Simulation summary

WSnS2Se2 [Cm], sheet, 1 layer
functional: r²SCAN-L
remark: doubtful
work function: 5.69 eV

Sc2Se2Te (100) surface [Immm], 5.9 Å film
functional: PET-OMAD-S (machine-learned potential)
surface energy σ: 0.94 J m⁻²

copper germanium sulfide (Cu2GeS3) [Imm2], (010)-oriented surface, 22.1 Å film
functional: r²SCAN+SOC
electron affinity (EA): 4.77 eV

Sc2SeS [P6_3/mmc]
functional: DFT-HSE06
mean density of states in a window of roughly ±0.4 eV centred on E_F: 0.318 states/eV per atom

K3ZrNb2O9 [P-3m1], neutral N_i defect, 30-atom cell, from the pure elements
functional: DFT-r2SCAN
energy of formation: 1.43 eV

LaPdAuAg (11-20) surface [R3m], 9.2 Å film
functional: r²SCAN+SOC
remark: doubtful: it includes the strain energy of another functional's geometry
surface energy σ: 1.06 J m⁻²

Ta3MnRu2 (110) surface [P4/mmm], 6.4 Å film
functional: DFT-HSE06
remark: doubtful: it includes the strain energy of another functional's geometry
surface energy σ: 2.83 J m⁻²

BaSr15 [P4/mmm], neutral V_Sr defect (site 3 of 7), 32-atom cell
functional: DFT-r2SCAN
average outward displacement of the defect's nearest neighbors: -0.032 angstrom
largest displacement of a host atom: 0.069 angstrom

CaSnF6 [Fm-3m], (001) surface, 12.7 Å film
functional: MS2
theoretical E_g: 5.51 eV

NpSi2 [C2/c]
functional: rVV10
mean density of states in a window of roughly ±0.4 eV centred on E_F: 1.459 states/eV per atom
highest spin magnetic moment among all atomic sites: 3.303 Bohr magnetons

VCoSi [R-3m]
functional: DFT-PBEsol
G_Hill: 88.37 GPa
Hill Young's modulus E_H: 230.2 GPa
c11: 296.3 GPa
c12: 146.7 GPa
c13: 140.5 GPa

TiNbMo2N4 (11-20) surface [P-6m2], 4.3 Å film
functional: vdW-DF-cx
theoretical E_g: 0.00 eV

Pb4GeTe5 (110) surface [I4], 14.2 Å film
functional: DFT-HSE06
theoretical E_g: 1.59 eV

germanium (Ge) [P4_2/mnm], (001)-oriented surface, 10.0 Å film, hydrogen-capped
functional: DFT (LDA)
E_vac − E_VBM: 5.09 eV

In5Al3As8 [Cm], neutral V_As defect (site 3 of 8), 32-atom cell
functional: DFT (LDA)
theoretical occupied-unoccupied gap: 0.000 eV

Sc2CuSi3 [Fmmm], Pt_Cu defect, 1 in 6
functional: DFT-HSE06
mean density of states in a window of roughly ±0.4 eV centred on E_F: 0.280 states/eV per atom

TaWMoP3 [P-6m2], Ag_Mo defect, 1 in 6
functional: optB88-vdW
mean density of states in a window of roughly ±0.4 eV centred on E_F: 0.418 states/eV per atom

Zn2OS (110) surface [I-42d], 5.2 Å film
functional: r²SCAN+rVV10
electron affinity (EA): 3.89 eV

SrPd2Ga5 [Immm], Ba substituting for Sr, 1 in 4
functional: DFT-PBEsol
mean density of states in a window of roughly ±0.4 eV centred on E_F: 0.322 states/eV per atom

CuIn [C2/m], Pb substituting for In (next to 6 Cu and 6 In), 1 in 15
functional: DFT-HSE06
mean density of states in a window of roughly ±0.4 eV centred on E_F: 0.225 states/eV per atom

La2Ru5Si4 [Fmmm], Au substituting for Ru (site 2 of 3), 20% Au
functional: rSCAN
mean density of states in a window of roughly ±0.4 eV centred on E_F: 0.456 states/eV per atom

TeSe2, Cl_Se defect in a sheet, 1 in 24
functional: DFT-PBEsol
total spin magnetic moment of the cell: 1 Bohr magnetons
highest spin magnetic moment among all atomic sites: 0.387 Bohr magnetons

Cs2NiH4 (100) surface [I4/mmm], 9.1 Å film
functional: DFT-r2SCAN
theoretical minimum direct band gap: 1.437 eV

SrPd2In [P63/mmc], (10-10) surface, 7.9 Å film
functional: PET-OMat-S (machine-learned potential)
surface energy σ: 0.94 J m⁻²

Li2PdBr6 [P-31m], two-dimensional crystal, 4 layers
functional: HSEsol
E_vac − E_VBM: 7.90 eV

rubidium tetracyanoborate (RbBC4N4) [I4_1/a], neutral V_Rb defect, 40-atom cell, from the pure elements
functional: r²SCAN+D3(BJ)-ATM
energy of formation: 7.79 eV

α-cristobalite silicon dioxide (001) surface [P4_12_12], 7.0 Å film
functional: DFT-HSE06
theoretical minimum direct band gap: 5.416 eV
lab value: bulk SiO2 (P42/mnm): optical gap 8.75 eV (single crystal, 290 K, optical absorption threshold)

CrB-type YGe [Cmcm]
functional: r²SCAN+D3(BJ)
cell volume per atom: 22.4 A^3/atom

In3Ga4P5As2 [Cm], neutral F_i defect, 42-atom cell
functional: DFT-r2SCAN
largest displacement of a host atom: 0.293 angstrom

RbKPt2O4 [Amm2], (010) surface, 9.5 Å film
functional: TM
work function: 3.47 eV

Mg4CdZn3O8 [Pm], neutral V_Mg defect (site 2 of 4), 32-atom cell, from the pure elements
functional: PET-OMat-S+D3(BJ) (machine-learned potential)
energy of formation: 8.25 eV

LaSnO [P4/nmm]
functional: SevenNet-0 (machine-learned potential)
c44: 4.77 GPa
VRH Poisson's ratio: 0.386